Calculated properties

| compound | space group | system | method | result | experiment |
|---|---|---|---|---|---|
| SnZrGe2Se6 | P312, #149 | - | r2SCAN+rVV10 | calculated E_gap 0.80 eV | - |
| BeCoB | P-62m, #189 | - | DFT (r2SCAN) | volumetric mass density 5.65 g/cm³; E_coh per atom 5.13 eV atom⁻¹; DOS at EF 0.271 per eV per atom | - |
| Sc2Bi2La2Sr3O7 | I4/mmm, #139 | - | DFT (r2SCAN) | compression modulus 76 GPa | - |
| Zn2HgS3 | Imm2, #44 | - | hybrid DFT (HSE06) | calculated E_gap 2.01 eV | - |
| ZnLa2RaTe5 | I4/mcm, #140 | temperature: 900, bands: hse06, carriers: electrons, doping: 19 | r2SCAN's bands fitted to HSE06's (with spin-orbit coupling) | electronic band gap used (HSE06 hybrid functional, spin-orbit effects included) 0.77 eV | - |
| Al3AsS3 | Cm | - | DFT (r2SCAN) | shear modulus 28 GPa; tensile modulus 70 GPa | - |
| Sm7Mo7O30 | P-1 | - | r2SCAN+U | cell volume per atom 12.8 Å³/atom | - |
| Sn2CaBaTe2O12 | P-3, #147 | - | hybrid DFT (HSE06) | calculated E_gap 4.65 eV | - |
| ordered CdTe0.75Se0.25(110) slab | P-43m, #215 | - | r2SCAN+rVV10 | E_surf 0.38 J/m² | - |
| SnIn2 | P-3m1, #164 | - | rev-vdW-DF2 | net spin moment 0.00 Bohr magnetons per atom | - |
| strontium aluminate | P21, #4 | temperature: 600 | Boltzmann equation in PET-MAD, on a structure that the potential relaxed and DFT didn't | coherence fraction κC/κL at 600 K (MLIP, BTE) 49.00 %; fractional four-phonon scattering rate Γ4/Γ_tot of heat-carrying phonons at 600 K from the Boltzmann transport equation (BTE) using an ML interatomic potential 11.0 %; phonon mean free path at 50% cumulative lattice thermal conductivity at 600 K (BTE, machine-learning potential) 5.6 nm; κL along a at 600 K (MLIP, BTE) 2.01 W m⁻¹ K⁻¹; phononic thermal conductivity κph parallel to the crystallographic b axis at 600 K from the BTE with a machine learning potential (MLP) 1.47 W m⁻¹ K⁻¹; κL along c at 600 K (MLIP-BTE) 1.64 W m⁻¹ K⁻¹ | - |
| TaTiO4 | Pmc21, #26 | - | DFT (PBEsol) | volumetric mass density 6.70 g/cm³; ΔE vs. competing phases 106 meV per atom; DOS at EF 0.62 per eV per atom | - |
| Al2CaCO2 | P-3m1, #164 | - | DFT (r2SCAN) | net spin moment 0.00 Bohr magnetons per atom | - |
| IrOs2Re4 | P21/m, #11 | - | DFT (r2SCAN) | shear modulus 243 GPa; tensile modulus 609 GPa | - |
| InTl2SbSe4(01-15) slab | R-3m, #166 | - | DFT (r2SCAN) | E_surf 0.24 J/m² | - |
| Ti2Th2O7 | Fd-3m, #227 | - | r2SCAN+U | net spin moment 0.00 Bohr magnetons per atom | - |
| Sr3Li2Ge3 | Cmcm, #63 | - | r2SCAN+rVV10 | E_f -0.57 eV atom⁻¹ | - |
| chalcopyrite silver gallium telluride | - | temperature: 300 | Boltzmann equation in PBEsol | isotropic average of κph at T = 300 K from the Peierls-Boltzmann equation at the PBEsol level 2.45 W m⁻¹ K⁻¹; phonon thermal conductivity κph in the direction where it is lowest, from the Boltzmann equation with the PBEsol functional at 300 K 2.44 W m⁻¹ K⁻¹; max/min anisotropy ratio of κ_lat at 300 K from Boltzmann transport calculations using the PBEsol functional 1.02; mean relative phonon linewidth at 300 K (BTE, PBEsol) 2.62 %; fraction of lattice thermal conductivity due to wave-like tunneling at 300 K from the Boltzmann transport equation with PBEsol 3.49 % | thermal conductivity 1.94 W/(m K) (polycrystal, 295 K, laser flash) |
| HgTl2S4 | I-4, #82 | - | an optimally tuned hybrid with spin-orbit coupling | calculated E_gap 1.14 eV | - |
| Sr(N3)F | P-6m2 | (10-10) surface | DFT (r2SCAN) | E_surf 0.34 J/m² | - |
| CoHf3Ti3TaO16 | P1 | - | r2SCAN+rVV10 | net spin moment 0.00 Bohr magnetons per atom | - |
| AlGa4Ir3 | P-4n2, #118 | - | DFT (r2SCAN) | shear modulus 80 GPa; tensile modulus 209 GPa | - |
| SiP4Se2(001) slab | P-1, #2 | - | r2SCAN+rVV10 | E_surf 0.13 J/m² | - |
| hexagonal tungsten disilicide | - | - | hybrid DFT (HSE06) | calculated E_gap 0.43 eV | WSi2 (hexagonal, P6222): band gap 0.4 eV (film, thermal gap from intrinsic region above 800 K, metastable phase, sheet resistivity vs temperature) |